formula	space group	case	method	remark	result	experiment
SrNiN	Pnma	-	r²SCAN	-	modulus of rigidity 37 GPa; elastic modulus 96 GPa	-
KLiSe	P4/nmm	-	r²SCAN	-	frequency of the highest optical mode at q = 0 neglecting LO–TO splitting 372 cm⁻¹; dS/dΩ of the strongest Raman line within 700–1400 cm⁻¹ 0.0 10⁻⁹ per cm and steradian; total Raman dS/dΩ (non-LO modes, 700–1400 cm⁻¹) 0.0 10⁻⁹ per cm and steradian	-
AgSnSe2	R-3m	-	r²SCAN+rVV10, at 300 K with vibrations	-	r2SCAN volume at 300 K including vibrational effects 23.06 Å3/atom	-
β-FeSi2	-	-	r²SCAN	-	theoretical density 5.08 g/cm3; decomposition energy (negative if stable) -98 meV atom⁻¹; crystal binding energy relative to isolated atoms 4.95 eV/atom	density = 4.93 g/cm³ (298 K, pycnometric)
In3AlBi4	P-43m	-	r²SCAN	-	theoretical density 6.80 g/cm3; decomposition energy (negative if stable) 6 meV atom⁻¹; crystal binding energy relative to isolated atoms 2.55 eV/atom; total density of states (TDOS) at E_F 0.01 per eV per atom	-
Mg2Sn2AsP3	C2	-	HSE06 with spin-orbit coupling where it matters, over all directions	-	conduction-band effective mass 0.16 mₑ	-
Mg2SeS	P-4m2	-	derived from AMSET without the carriers' screening of phonons (r²SCAN's bands fitted to HSE06's, with spin-orbit coupling), and from the phonons' Boltzmann equation (r²SCAN+rVV10)	-	dimensionless figure of merit at 900 K, optimised over electron concentration, with the phonon thermal conductivity scaled from 300 K 0.062	-
MgHgSe2	Pmn2_1	-	r²SCAN	-	r2SCAN Boltzmann-transport lattice thermal conductivity κ_l along the best-conducting direction at 300 K 1.17 W/(m K)	-
BeHgSi2Sb4	I-4	-	HSE06	-	calculated band gap 0.9 eV	-
BaLa2ZnO5	I4/mcm	-	r²SCAN	-	atomic volume 15 Å3/atom	volume = 15.37 Å³/atom (diffraction)
AgHg2GaTe4	I-42m	-	HSE06	-	magnetic moment 0.0 Bohr magnetons per atom	-
Ge3TeSe2	P3m1	-	r²SCAN+rVV10	-	atomic volume 24 Å3/atom	-
defect chalcopyrite HgIn2Te4	-	(110) facet	r²SCAN	-	surface energy 0.3 J m-2	-
Ba8Bi4O3	C2	-	r²SCAN+rVV10	-	maximum local magnetic moment 0.02 Bohr magnetons; saturation magnetization 0.02 T; abs((N_↑ − N_↓)/(N_↑ + N_↓)) at E_F 17 %	-
InGa4As5	Imm2	-	HSE06	-	calculated band gap 1.1 eV	Ga0.8In0.2As (alloy, F-43m): band gap = 1.13 eV (film, 300 K, direct; epitaxial single crystal on (100) GaAs, n = 1e17-1e18 cm-3, electroreflectance)
Fe2Pd5	I4/mmm	-	Meep, on r²SCAN	-	dense-line contrast of the mask 93.9 %; reticle-induced offset in best focus between two pitches 13.4 nm	-
Zr2TcCo	Fm-3m	-	r²SCAN	-	maximum local magnetic moment 1.37 Bohr magnetons; saturation magnetization 0.00 T; abs((N_↑ − N_↓)/(N_↑ + N_↓)) at E_F 0.00 %; energy change from FM to the most stable non-FM ordering -62 meV per magnetic atom	-
Sr2La2O5	Cmce	-	PBEsol	-	bulk modulus B 111 GPa	-
Ba3Sc4O9	R-3	temperature: 300	r²SCAN	-	lattice thermal conductivity along [001] at 300 K obtained by solving the BTE with r2SCAN force constants 2.59 W/(m K)	-
Ba4Pt3O9	P1	-	r²SCAN	-	calculated band gap 2.1 eV	-
Cs2Li3GaO4	Ibam	-	r²SCAN	-	modulus of rigidity 28 GPa; elastic modulus 71 GPa	-
Ba2MnTe3	Pnma	(101) facet	r²SCAN	-	surface energy 0.4 J m-2	-
MgTeO4	P2/c	temperature: 900, bands: hse06, carriers: holes, doping: 19	strained cells' levels (r²SCAN, without spin-orbit coupling)	-	hole deformation potential 1.1 eV	-
Ba4SrO5	I4/m	-	HSE06	-	atomic volume 20 Å3/atom	-
Zn2SnS4	I-4	-	r²SCANh	-	atomic volume 22 Å3/atom	-
MgHg2CdTe4	I-4	-	HSE06	-	atomic volume 35 Å3/atom	-
double perovskite Ca3TeO6	-	-	G0W0 with the Bethe-Salpeter equation (from r²SCAN)	-	lowest direct exciton energy (G0W0+BSE) 5.39 eV; calculated binding energy of the exciton associated with the optical gap 1.34 eV	-
Y6RuO12	R-3	-	r²SCAN	the magnetic order is undecided	maximum local magnetic moment 1.10 Bohr magnetons; saturation magnetization 0.09 T; energy change from FM to the most stable non-FM ordering 1 meV per magnetic atom	-
DyRhSi	Pnma	-	r²SCAN with the coupling to phonons	-	r2SCAN electronic specific heat coefficient γ, including any spin-orbit correction 4.29 mJ/(mol K²)	-
Ca3Bi2Te6	R-3m	-	r²SCANh	-	ΔE_f -1.2 eV/atom	-
Sr2RuTaO6	P4/mmm	-	r²SCAN	-	ΔE_f -2.7 eV/atom	-
Ni34Re3O40	I4/mmm	-	Boltzmann equation in r²SCAN+U	-	mean relative phonon linewidth at 300 K (BTE, r2SCAN+U) 1.74 %	-